{"formula": "NiAs-type PtBi", "sg": "P63/mmc", "measured": "volume 22.13 Å³/atom (diffraction)", "xc": "DFT-r2SCAN", "cell volume per atom [Å³ per atom]": 23}
{"formula": "HfZr4C4", "sg": "I4/m", "case": "(310) surface plane", "xc": "DFT-r2SCAN", "specific surface energy [J m⁻²]": 1.9}
{"formula": "Ca2GaSbN4", "sg": "P21", "xc": "DFT-r2SCAN", "magnetization M [μ_B/atom]": 0.0}
{"formula": "Ca2NBr", "sg": "R-3m", "xc": "DFT-r2SCAN", "formation energy per atom [eV/atom]": -1.6}
{"formula": "RbSi2O4(OH)", "sg": "C2/m", "xc": "DFT-r2SCAN", "D_calc [g/cm3]": 2.79, "decomposition energy (negative if stable) [meV atom⁻¹]": -12, "crystal binding energy relative to isolated atoms [eV/atom]": 5.53}
{"formula": "SnS2", "sg": "Fd-3m", "measured": "SnS2 (P-3m1): bulk modulus 27.9 GPa", "xc": "DFT-HSE06", "HSE06 Young's modulus [GPa]": 72, "modulus of rigidity [GPa]": 29.4, "Heyd–Scuseria–Ernzerhof (HSE06) bulk modulus B [GPa]": 45, "isotropic aggregate Poisson's ratio": 0.230}
{"formula": "Ce3OsSi", "sg": "Fmmm", "case": "(110) surface", "xc": "DFT-r2SCAN", "specific surface energy [J m⁻²]": 1.0}
{"formula": "BaSrMgWO6", "sg": "F-43m", "xc": "DFT-r2SCAN", "r2SCAN high-frequency relative permittivity": 4.15}
{"formula": "CsCl-type CaPd", "sg": "Pm-3m", "xc": "DFT-r2SCAN", "D_calc [g/cm3]": 5.65, "decomposition energy (negative if stable) [meV atom⁻¹]": 11, "crystal binding energy relative to isolated atoms [eV/atom]": 3.75, "DOS at the Fermi level [per eV per atom]": 0.33}
{"formula": "Zr5HgPb3", "sg": "P63/mcm", "xc": "DFT-r2SCAN", "bulk elastic modulus [GPa]": 107}
{"formula": "BaGd2O4", "sg": "Pnma", "xc": "DFT-r2SCAN", "bulk elastic modulus [GPa]": 117}
{"formula": "Y2Ir12Si7", "sg": "P-3", "xc": "DFT-r2SCAN", "cell volume per atom [Å³ per atom]": 15}